Within PET-OMat-S (machine-learned potential), ordered PdGe0.5Si0.5 (P21) (remark: without LO-TO splitting) is found to have a highest Γ-point phonon frequency of 305 cm^-1.
SrTiO2Se (Pmm2) (at 2.5 GPa) was studied in DFT-LDA (remark: without LO-TO splitting), where its highest Γ-point phonon frequency equals 741 cm^-1.
Within GGA-PBEsol, CsRbO (F-43m) ((001) biaxial strain, ε = -1%) (remark: without LO-TO splitting) is found to have a highest Γ-point phonon frequency of 163 cm^-1.
MoWS2Te2 (P-6m2) was studied in optB88-vdW (remark: without LO-TO splitting), where its highest Γ-point phonon frequency equals 394 cm^-1.
LuYAl2O6 (I-42m) was studied in GGA-PBEsol (remark: without LO-TO splitting), where its highest Γ-point phonon frequency equals 802 cm^-1.
Within GFN1-xTB (tight binding), In2Ga5N7 (I-4m2) (remark: without LO-TO splitting) is found to have a highest Γ-point phonon frequency of 490 cm^-1.
Within MACE-MPA-0 (machine-learned potential), HfNbO4 (C2/m) (remark: without LO-TO splitting) is found to have a highest Γ-point phonon frequency of 617 cm^-1.
Within MACE-MPA-0 (machine-learned potential), CuPt-ordered Ga0.5Al0.5As ([0001] axis strained by -4.5%, remaining dimensions unchanged) (remark: without LO-TO splitting) is found to have a highest Γ-point phonon frequency of 353 cm^-1.
As measured, Cu3TaS4 (P-43m) has a highest zone-centre phonon of 413 cm⁻¹ (nanostructure, Raman). Within PET-OMAD-S (machine-learned potential), sulvanite-type Cu3TaS4 (remark: without LO-TO splitting) is found to have a highest Γ-point phonon frequency of 410 cm^-1.
Within SevenNet-l3i5 (machine-learned potential), Cr6IrPd (P-6m2) (remark: without LO-TO splitting) is found to have a highest Γ-point phonon frequency of 299 cm^-1.
ordered W0.5Mo0.5O2 (P-6m2) ((0001) biaxial strain, ε = -2%) was studied in PET-OMat-S+D3(BJ) (machine-learned potential) (remark: without LO-TO splitting), where its highest Γ-point phonon frequency equals 750 cm^-1.
Experimentally, unstrained AgAlO2 (3-layer polytype, R-3m) has a highest zone-centre phonon of 711 cm⁻¹ (powder, Raman). Within GGA-PBEsol, 2H-AgAlO2 (+4.5% (0001) biaxial strain, out-of-plane dimension fixed) (remark: without LO-TO splitting) is found to have a highest Γ-point phonon frequency of 716 cm^-1.
Within Stillinger-Weber (force field), Cd2HgS3 (Imm2) (-2.25% biaxial strain in the (001) plane) (remark: without LO-TO splitting) is found to have a highest Γ-point phonon frequency of 384 cm^-1.
Within GFN1-xTB (tight binding), Pb5CdTe6 (C2/m) (remark: without LO-TO splitting) is found to have a highest Γ-point phonon frequency of 152 cm^-1.
When unstrained SiC (3C (zinc blende), F-43m) is measured, the highest zone-centre phonon is 797.5 cm⁻¹ (292 K, FTIR reflectance). 4H-SiC (P63mc) (-0.8% biaxial strain in the (0001) plane) was studied in GGA-PBEsol (remark: without LO-TO splitting), where its highest Γ-point phonon frequency equals 914 cm^-1.
Within GGA-PBEsol, delta′-LiAl3 (Pm-3m) (+1.5% uniaxial strain along [111]) (remark: without LO-TO splitting) is found to have a highest Γ-point phonon frequency of 376 cm^-1.
When BaTiO3 (P4mm) is measured, the highest zone-centre phonon is 519 cm⁻¹ (polycrystal, Raman). Within PET-MAD-S 1.6 (machine-learned potential), h-BaTiO3 (remark: without LO-TO splitting) is found to have a highest Γ-point phonon frequency of 777 cm^-1.
Within EAM (force field), PdFe (P-3m1) (remark: without LO-TO splitting) is found to have a highest Γ-point phonon frequency of 251 cm^-1.
Within GGA-PBE, Si3C5 (P-43m) ((001) biaxial strain, ε = -2.25%) (remark: without LO-TO splitting) is found to have a highest Γ-point phonon frequency of 919 cm^-1.
HfNbN2 (P4/mmm) was studied in MACE-MPA-0 (machine-learned potential) (remark: without LO-TO splitting), where its highest Γ-point phonon frequency equals 449 cm^-1.
Within SevenNet-0 (machine-learned potential), NaCl-type ScSb (uniaxial strain ∥ [001]: -2%) (remark: without LO-TO splitting) is found to have a highest Γ-point phonon frequency of 156 cm^-1.
As measured, BaZrO3 (Pm-3m) has a highest zone-centre phonon of 516 cm⁻¹ (cubic perovskite, single crystal, infrared reflectivity with Kramers-Kronig analysis). Within SevenNet-0 (machine-learned potential), cubic perovskite BaZrO3 (remark: without LO-TO splitting) is found to have a highest Γ-point phonon frequency of 472 cm^-1.
Within PET-OMAD-S (machine-learned potential), orthorhombic Ca2Si (Pnma) (remark: without LO-TO splitting) is found to have a highest Γ-point phonon frequency of 262 cm^-1.
Within RPBE, a sheet of BSb (remark: without LO-TO splitting) is found to have a highest Γ-point phonon frequency of 691 cm^-1.
Within PET-MAD-S 1.6 (machine-learned potential), ordered Hf0.375Ti0.625Si (Pm) (remark: without LO-TO splitting) is found to have a highest Γ-point phonon frequency of 439 cm^-1.
TiSiC2 (P3m1) (+0.75% biaxial strain in the (0001) plane) was studied in GGA-PBEsol (remark: without LO-TO splitting), where its highest Γ-point phonon frequency equals 714 cm^-1.
ScCu2InO4 (P-3m1) ((0001) biaxial strain, ε = -1%) was studied in GGA-PBEsol (remark: without LO-TO splitting), where its highest Γ-point phonon frequency equals 731 cm^-1.
Within MACE-MPA-0 (machine-learned potential), Ti2PdPtSi4 (Pm) (remark: doubtful: it relaxed to a cell whose proportions differ from the given one's by over 8%; without LO-TO splitting) is found to have a highest Γ-point phonon frequency of 326 cm^-1.
ScCu2GaO4 (P-3m1) ((0001) biaxial strain, ε = -1.5%) was studied in r2SCAN meta-GGA (remark: without LO-TO splitting), where its highest Γ-point phonon frequency equals 758 cm^-1.
Measurements on unstrained Si (Fd-3m) find a highest zone-centre phonon of 520.9 cm⁻¹ (Raman). R8 Si (R-3) (uniaxial strain ∥ [0001]: +1%) was studied in Stillinger-Weber (force field) (remark: without LO-TO splitting), where its highest Γ-point phonon frequency equals 540 cm^-1.
LiY3Pd2Zn2 (R-3m) was studied in SevenNet-0 (machine-learned potential) (remark: without LO-TO splitting), where its highest Γ-point phonon frequency equals 328 cm^-1.
In experiments on unstrained InSe (gamma (layered), R3m), the highest zone-centre phonon is 227 cm⁻¹ (Raman). Within optB88-vdW, rhombohedral InSe (uniaxial strain ∥ [0001]: +1%) (remark: without LO-TO splitting) is found to have a highest Γ-point phonon frequency of 216 cm^-1.